First-principles data

With rev-vdW-DF2, we obtain for cubic La2O3 in Ia-3 a lattice constant a of 11.352 Å. Measurements on it find a = 11.38 Å (bixbyite type). Calculations on AlB2-type hafnium diboride in P6/mmm with vdW-DF2 yield a lattice constant a of 3.161 Å and a lattice constant c of 3.583 Å. Measurements on it find a = 3.14, c = 3.48 Å (powder). Calculations on brownmillerite-type Co2Sr2O5 in Ima2 with optB88-vdW yield a lattice constant a of 16.276 Å, a lattice constant b of 5.412 Å and a lattice constant c of 5.339 Å. In experiments on it, a = 15.778, b = 5.574, c = 5.47 Å (diffraction, on the paper's own axes). Calculations on δ-CsPbI3 in Pnma with hybrid DFT (HSE06) yield a lattice constant a of 10.695 Å, a lattice constant b of 4.850 Å and a lattice constant c of 18.163 Å. When it is measured, a = 10.434, b = 4.79, c = 17.761 Å (293 K, diffraction, on the paper's own axes). With revTPSS, we obtain for Zr5Ge3 in P63/mcm a lattice constant a of 8.031 Å and a lattice constant c of 5.570 Å. As measured, it has a = 7.99, c = 5.59 Å (D8_8). Calculations on claudetite (arsenic trioxide) with DFT (r2SCAN) yield a lattice constant a of 4.584 Å, a lattice constant b of 13.166 Å, a lattice constant c of 6.822 Å and a cell angle β of 127.60 degrees. As measured, it has a = 4.546, b = 13.001 Å (X-ray diffraction, on the paper's own axes). With hybrid DFT (HSE06), we obtain for iodine monochloride in P21/c (remark: it relaxed far from the starting structure) a lattice constant a of 13.195 Å, a lattice constant b of 4.998 Å, a lattice constant c of 11.829 Å and a cell angle β of 112.72 degrees. With HSEsol, we obtain for bismuth selenoiodide in Pnma a lattice constant a of 8.652 Å, a lattice constant b of 4.182 Å and a lattice constant c of 10.741 Å. As measured, BiSeI (Pnma) has a = 8.707, b = 4.22, c = 10.584 Å (on the paper's own axes). Calculations on rutile titanium dioxide in P42/mnm with PBE0 yield a lattice constant a of 4.579 Å and a lattice constant c of 2.944 Å. Experimentally, it has a = 4.584, c = 2.953 Å (rutile). With B3LYP, we obtain for Ti2Na2Sb2O in I4/mmm a lattice constant a of 4.242 Å and a lattice constant c of 16.625 Å. Experimentally, it has a = 4.144, c = 16.561 Å (anti-K2NiF4 type). With DFT (PBEsol), we obtain for tetragonal pentamolybdenum trisilicide a lattice constant a of 9.609 Å and a lattice constant c of 4.871 Å. Experimentally, it has a = 9.648, c = 4.903 Å (tetragonal D8m (W5Si3 type), 300 K, powder XRD refinement). With r2SCAN+D3, we obtain for CaB4O7 in P21/c a lattice constant a of 7.758 Å, a lattice constant b of 9.870 Å, a lattice constant c of 14.349 Å and a cell angle β of 121.64 degrees. With optB88-vdW, we obtain for Mn3Ta2O8 in I41/a a lattice constant a of 11.271 Å and a lattice constant c of 9.828 Å. As measured, Mn3Ta2O8 (I41/a) has a = 11.273 Å (tetragonal anion-deficient fluorite-related, 300 K, powder neutron diffraction). Calculations on YNaTe4O10 in P42/nbc with RPBE yield a lattice constant a of 9.307 Å and a lattice constant c of 13.825 Å. Measurements on it find a = 8.934, c = 13.485 Å (298 K, diffraction). With optB88-vdW, we obtain for C15 Pt2La a lattice constant a of 7.866 Å. In the lab, it shows a = 7.755 Å (diffraction). With vdW-DF3-opt2, we obtain for post-perovskite PtCaO3 a lattice constant a of 3.156 Å, a lattice constant b of 9.853 Å and a lattice constant c of 7.362 Å. Experimentally, it has a = 3.126, b = 9.92, c = 7.351 Å (diffraction, on the paper's own axes).